Q: What does HSEsol give for Mn6Bi3SeS2 [C2/m]?
A: The magnetic moment per atom is 2.3 μB/atom.

Q: What does DFT-r2SCAN give for Gd3RbNa2S6 [C2/m]?
A: The magnetic moment per atom is 1.8 μB/atom.

Task: estimate the DFT-PBEsol result for InNdOSe₂ [P4/nmm].
Answer: magnetic moment per atom 0.6 μB/atom

Q: What does DFT-HSE06 give for SnPdPr [P-62m]?
A: The magnetic moment per atom is 0.7 μB/atom.

Task: estimate the DFT-r2SCAN result for RuLaBa₂O₆ [R-3] (+2% uniaxial strain along [0001]) (remark: not the ground state).
Answer: magnetic moment per atom 0.3 μB/atom

Task: estimate the DFT-r2SCAN result for Nb2MoIn9 [Fmmm].
Answer: magnetic moment per atom 0.1 μB/atom

Task: estimate the PBEsol+SOC result for Pt7Ni2 [P-31m] (at 7.5 GPa).
Answer: magnetic moment per atom 0.3 μB/atom

Q: What does LDA (VWN) give for Al₃Co₅ [Im-3m]?
A: The magnetic moment per atom is 0.4 μB/atom.

Task: estimate the AM05+SOC result for Ni₂SiO₄ spinel.
Answer: magnetic moment per atom 0.6 μB/atom

Task: estimate the DFT-HSE06 result for VSnS₃Se [P3m1].
Answer: magnetic moment per atom 0.2 μB/atom

Q: What does DFT-PBEsol give for Cu₄Ti₃ [I4/mmm] (+1% uniaxial strain along [001], other dimensions held)?
A: The magnetic moment per atom is 0.0 μB/atom.

Q: What does AM05 give for Cu₃AgRh₂ [P4/mmm] (on the lattice of Rh2AgZn3)?
A: The magnetic moment per atom is 0.2 μB/atom.

Q: What does PBEsol+U give for ordered CuSn₀.₅Si₀.₅O₃ [Pmm2] (+2.25% shear strain between [100] and [010]) (remark: not the ground state; doubtful: it relaxed to a cell whose proportions differ from the given one's by over 8%)?
A: The magnetic moment per atom is 0.2 μB/atom.

Task: estimate the DFT-HSE06 result for Al₃CuCoIr [P4mm].
Answer: magnetic moment per atom 0.1 μB/atom

Q: What does DFT-r2SCAN give for CrCu3TeSe3 [R3m]?
A: The magnetic moment per atom is 0.1 μB/atom.

Task: estimate the LDA+SOC result for cubic FeSrO₃ (+3% biaxial strain in the (110) plane).
Answer: magnetic moment per atom 0.7 μB/atom
In experiments on unstrained FeSrO3 (Pm-3m), the saturation moment per atom is 0.7 μB (in a saturating field, 4 K, pulsed-field magnetization along [111]).

Q: What does DFT-HSE06 give for Al₄CuIr₂Mo [P4mm]?
A: The magnetic moment per atom is 0.2 μB/atom.

Task: estimate the AM05 result for InAu₂PdCo [P3m1] (remark: not the ground state).
Answer: magnetic moment per atom 0.4 μB/atom

Q: What does DFT-HSE06 give for NiNaO₂ [P2₁/c] (+3% shear strain between [100] and [010])?
A: The magnetic moment per atom is 0.2 μB/atom.

Task: estimate the r2SCAN+rVV10 result for Co₅Ta [Cmmm].
Answer: magnetic moment per atom 1.1 μB/atom

Q: What does DFT-r2SCAN give for Au₃Cr [Pm-3m] (on the lattice of CrIr3)?
A: The magnetic moment per atom is 1.2 μB/atom.

Task: estimate the DFT-PBEsol result for IrNaF₆ [R-3] (+1.5% uniaxial strain along [1-100]).
Answer: magnetic moment per atom 0.2 μB/atom

Q: What does WC give for Mn3Pt [Pm-3m]?
A: The magnetic moment per atom is 0.4 μB/atom.

Task: estimate the rev-vdW-DF2 result for CuCo₄Y₅ [P4/mmm] (remark: doubtful).
Answer: magnetic moment per atom 0.0 μB/atom

Task: estimate the DFT-r2SCAN result for Fe5Al3 [Im-3m].
Answer: magnetic moment per atom 1.5 μB/atom

Q: What does DFT-HSE06 give for L12 Pd₃Co?
A: The magnetic moment per atom is 0.8 μB/atom.
When Pd3Co (alloy, Fm-3m) is measured, the saturation moment per atom is 0.85 μB (magnetic induction).

Q: What does DFT (LDA) give for FeC₂N₂S₂ [C2/m] (-0.75% uniaxial strain along [100]) (remark: not the ground state)?
A: The magnetic moment per atom is 0.6 μB/atom.

Q: What does DFT-r2SCAN give for ordered CaMnSn₀.₇₅Ge₀.₂₅ [I4mm] (remark: not the ground state)?
A: The magnetic moment per atom is 1.5 μB/atom.

Q: What does DFT-r2SCAN give for FeLaSr₂O₆ [Fm-3m] (remark: not the ground state)?
A: The magnetic moment per atom is 0.3 μB/atom.

Q: What does AM05 give for PdNO₂F₆ [Cmmm] (at 1.5 GPa)?
A: The magnetic moment per atom is 0.1 μB/atom.

Task: estimate the r2SCAN+rVV10 result for RuLaSrBaO₆ [R3] (remark: not the ground state).
Answer: magnetic moment per atom 0.3 μB/atom

Q: What does mTASK give for MoCrSn₂S₈ [P3m1] (remark: not the ground state)?
A: The magnetic moment per atom is 0.2 μB/atom.